Bi3SbTe6, sheet; PBE; lattice constant a: 4.397 Å; lattice constant b: 7.623 Å; height between the outermost atoms: 7.554 Å
Ga2Al3P4As [R3m]; PBE; lattice constant a: 3.925 Å; lattice constant c: 48.08 Å; density: 3.255 g/cm³; mean distance to the nearest neighbour: 2.393 Å; shortest distance between two atoms: 2.379 Å
TaMoS$_{4}$, 2D form; r2SCAN; lattice constant a: 3.274 Å; lattice constant b: 5.683 Å; height between the outermost atoms: 3.101 Å
NbAl [Cmmm]; PBEsol; lattice constant a: 3.999 Å; lattice constant b: 12.87 Å; lattice constant c: 3.831 Å
InGa$_{3}$O$_{6}$ [Cm], $\mathrm{Pb_{Ga}}$ center (site 2 of 3), with 11.1% lead; PBE; lattice constant a: 12.88 Å; lattice constant b: 3.223 Å; lattice constant c: 6.196 Å; mean distance from the doped site to its 4 nearest neighbours: 2.192 Å; change in volume per atom: 4.677 %
GaAlAsSb [P3m1], $\mathrm{Si_{As}}$ center, with 25% silicon; PBE; lattice constant a: 4.174 Å; lattice constant c: 7.029 Å; mean distance from the doped site to its 4 nearest neighbours: 2.446 Å; change in volume per atom: -0.648 %
Mg$_{2}$ZnO$_{3}$ [P$\bar{3}$m1], $\mathrm{Ga_{Zn}}$ center, 1 of 4 replaced; r2SCAN; lattice constant a: 3.007 Å; lattice constant c: 7.365 Å; mean distance from the doped site to its 6 nearest neighbours: 2.156 Å; change in volume per atom: 2.110 %
MgZnGe$_{2}$O$_{6}$ [R3]; LDA; lattice constant a: 4.926 Å; lattice constant c: 13.65 Å
Ta2AsP [Imm2], Se substituting for P, 1 in 9; PBE; lattice constant a: 3.385 Å; lattice constant b: 3.426 Å; lattice constant c: 11.60 Å; mean distance from the doped site to its 6 nearest neighbours: 2.616 Å; change in volume per atom: 0.573 %
Ti$_{3}$VSi$_{2}$Ge$_{2}$ [Pmmm], $\mathrm{In_{Ge}}$ center, 1 of 8 replaced; r2SCAN; lattice constant a: 3.605 Å; lattice constant b: 4.413 Å; lattice constant c: 7.539 Å; mean distance from the doped site to its 12 nearest neighbours: 2.821 Å; change in volume per atom: 1.180 %
Sc$_{2}$Sb$_{2}$SeTe$_{5}$ [Cm]; PBE+D3(BJ); lattice constant a: 13.91 Å; lattice constant b: 3.902 Å; lattice constant c: 10.27 Å; density: 6.260 g/cm³; mean distance to the nearest neighbour: 2.872 Å; β of the conventional cell: 92.00 °
Ir3Ge7-type trimolybdenum heptaantimonide, $\mathrm{Ge_{Sb}}$ center (7-fold site), 1 of 28 replaced; PBEsol; lattice constant a: 9.522 Å; mean distance from the doped site to its 7 nearest neighbours: 2.847 Å; change in volume per atom: -0.613 %
Mg4 S1 Se1 Te2 [#38], substitutional bromine impurity at the sulfur site, 1 in 4; PBEsol; lattice constant a: 8.798 Å; lattice constant b: 8.710 Å; lattice constant c: 12.23 Å; mean distance from the doped site to its 4 nearest neighbours: 2.836 Å; change in volume per atom: 2.713 %
TaWS3Se [P3m1], Bi substituting for Se (next to 3 W), 1 in 6; r2SCAN+D3(BJ); lattice constant a: 3.280 Å; lattice constant c: 25.06 Å; mean distance from the doped site to its 3 nearest neighbours: 2.916 Å; change in volume per atom: 0.928 %
CuO (copper monoxide) [P4$_{2}$/mmc]; PBEsol; lattice constant a: 2.897 Å; lattice constant c: 5.101 Å; density: 6.173 g/cm³; mean distance to the nearest neighbour: 1.930 Å; shortest distance between two atoms: 1.930 Å; vs expt.: CuO (C2/c): density 6.5 g/cm³ (298 K)
Hf$_{2}$GeSiO$_{8}$ [I$\bar{4}$], $\mathrm{Nb_{Hf}}$ center (site 2 of 2), 1 of 4 replaced; PBE; lattice constant a: 4.826 Å; lattice constant c: 10.45 Å; mean distance from the doped site to its 8 nearest neighbours: 2.185 Å; change in volume per atom: -0.771 %
ferruccite (sodium borofluoride) [Cmcm]; r2SCAN; lattice constant a: 6.730 Å; lattice constant b: 6.050 Å; lattice constant c: 6.729 Å; density: 2.662 g/cm³; mean distance to the nearest neighbour: 1.549 Å; shortest distance between two atoms: 1.405 Å; vs expt.: a = 6.837, b = 6.262, c = 6.792 Å (diffraction, on the paper's own axes), density 2.47 g/cm³ (orthorhombic, 293 K)
α-Ti$_{3}$C$_{2}$Si; PBEsol; lattice constant a: 3.043 Å; lattice constant c: 17.59 Å; vs expt.: a = 3.068, c = 17.67 Å (Ti3SiC2 type)
GeSiO$_{4}$ [C2], $\mathrm{Cl_{O}}$ center (site 5 of 5), 1 of 24 replaced; PBE; lattice constant a: 9.328 Å; lattice constant b: 5.111 Å; lattice constant c: 8.553 Å; mean distance from the doped site to its 2 nearest neighbours: 2.246 Å; change in volume per atom: 4.241 %
millerite (nickel sulphide); PBEsol; lattice constant a: 9.414 Å; lattice constant c: 3.093 Å; density: 5.713 g/cm³; mean distance to the nearest neighbour: 2.212 Å; shortest distance between two atoms: 2.212 Å; vs expt.: a = 9.612 Å (millerite), density 5.3 g/cm³ (millerite)
Zn$_{2}$SnGeO$_{6}$ [R3]; PBE; lattice constant a: 5.215 Å; lattice constant c: 13.76 Å; density: 6.427 g/cm³; mean distance to the nearest neighbour: 1.965 Å; mean distance from Ge to its 6 nearest neighbours: 1.943 Å
orthorhombic nickel monogermanide [Pnma]; PBEsol; lattice constant a: 5.325 Å; lattice constant b: 3.435 Å; lattice constant c: 5.738 Å; density: 8.310 g/cm³; mean distance to the nearest neighbour: 2.324 Å; shortest distance between two atoms: 2.324 Å; vs expt.: a = 5.381, b = 3.428, c = 5.811 Å (diffraction, on the paper's own axes)
Mo$_{2}$SSe$_{3}$ [P3m1], $\mathrm{As_{Se}}$ center (site 1 of 3), 1 of 12 replaced; r2SCAN+D3(BJ); lattice constant a: 3.280 Å; lattice constant c: 12.60 Å; mean distance from the doped site to its 3 nearest neighbours: 2.505 Å; change in volume per atom: -1.017 %
Ru$_{2}$Al$_{3}$ [I4/mmm], $\mathrm{Ga_{Al}}$ center (next to 9 Al and 5 Ru), with 16.7% gallium; PBE; lattice constant a: 3.104 Å; lattice constant c: 14.37 Å; mean distance from the doped site to its 14 nearest neighbours: 2.795 Å; change in volume per atom: 0.337 %
γ-phosphorus(V) nitride, $\mathrm{C_{N}}$ center (site 3 of 3), 1 of 20 replaced; PBEsol; lattice constant a: 2.632 Å; lattice constant b: 12.88 Å; lattice constant c: 4.406 Å; mean distance from the doped site to its 2 nearest neighbours: 1.677 Å; change in volume per atom: 0.168 %
stannite Cu$_{2}$HgSiTe$_{4}$; r2SCAN; lattice constant a: 6.156 Å; lattice constant c: 11.83 Å; vs expt.: a = 6.095 Å (tetragonal)
In (indium metal) [P6$_{3}$/mmc], $\mathrm{Sn_{In}}$ center (site 2 of 2), with 2.78% tin; PBE; lattice constant a: 3.393 Å; lattice constant c: 11.06 Å; mean distance from the doped site to its 12 nearest neighbours: 3.385 Å; change in volume per atom: 0.035 %
SnSi$_{3}$Ge$_{4}$ [Amm2]; PBE; lattice constant a: 4.068 Å; lattice constant b: 8.152 Å; lattice constant c: 11.53 Å
ZrSnSSe3 [P3m1]; r2SCAN+D3(BJ); lattice constant a: 3.775 Å; lattice constant c: 12.26 Å
TiWAl$_{6}$ [C2/m], $\mathrm{Ge_{Al}}$ center (next to 8 Al, 1 Ti and 3 W), 1 of 18 replaced; PBE; lattice constant a: 9.270 Å; lattice constant b: 3.823 Å; lattice constant c: 7.663 Å; mean distance from the doped site to its 12 nearest neighbours: 2.815 Å; change in volume per atom: 0.097 %
niobium indium carbide MAX phase; r2SCAN; lattice constant a: 3.186 Å; lattice constant c: 14.41 Å; vs expt.: a = 3.17, c = 14.37 Å
Ta$_{6}$CN$_{5}$ [Amm2]; PBE; lattice constant a: 5.847 Å; lattice constant b: 9.135 Å; lattice constant c: 5.227 Å; density: 13.89 g/cm³; mean distance to the nearest neighbour: 2.091 Å; shortest distance between two atoms: 2.047 Å